According to LAK, SmMn₂Si₂ in I4/mmm has a density of states within about 0.2 eV of the Fermi level of 0.827 states/eV per atom, a spin polarisation near the Fermi level of 6.74 % and a largest spin moment on one atom of 5.021 μB.

According to HSE06@PBE, In₂GaAlS₆ in Cm (+1% equibiaxial strain in (010)) has a theoretical band gap of 1.88 eV.

At the PBE level, HfGeSi2O8 in Pmmm (+3.6% uniaxial strain along [100], other dimensions held) shows a hole mass (harmonic mean over directions) of 1.728 m_e and a uniaxial stress, positive in tension of 16.32 GPa.

At the r2SCAN level, KCdSb in P4/nmm (-2% equibiaxial strain in (001)) shows a theoretical band gap of 0.22 eV.

At the SevenNet-0 (machine-learned potential) level, InSn2NbO6 in P4/mmm (remark: without LO-TO splitting) shows a highest zone-center phonon of 710 cm⁻¹.

At the rev-vdW-DF2 level, Sn2BiTaO6 in Pmm2 (on the lattice of Pb2BiTaO6) shows a theoretical smallest direct gap of 1.767 eV.

As measured, RbBr (Fm-3m) has a volume of 40.65 Å³/atom (diffraction). At the PBE level, CsCl-type RbBr in Pm-3m shows a volume of 37.0 Å³ per atom.

According to PBE, ordered Cd₀.₅Zn₀.₅Se in R3m (remark: without LO-TO splitting) has a highest zone-center phonon of 198 cm⁻¹.